Computed values

As measured, ZnSe (F-43m) has a band gap of 2.7 eV (p-type). We ran revPBE+D3(BJ) on zinc selenide [P4/nmm] (biaxially strained by +1.5% in the (001) plane) and found that its computed E_g^dir is 1.068 eV.
Measurements on NbFe6Ge6 (P6/mmm) find a volume of 13.40 Å³/atom (diffraction). When NbFe6Ge6 [P6/mmm] is calculated with SevenNet-0 (machine-learned potential), the volume per atom is 13.6 Å3/atom.
When Sr2TiTaO6 [P4/mmm] (biaxially strained by +1.5% in the (001) plane) is calculated with PET-MAD-S 1.6 (machine-learned potential), the energy difference ΔE with respect to the unstrained lattice is 6.882 meV atom⁻¹ and the mean biaxial stress (tension positive) is 5.671 GPa.
When a 2D form of In2SeS is calculated with r2SCAN+D3(BJ) (remark: doubtful), the EA is 4.39 eV.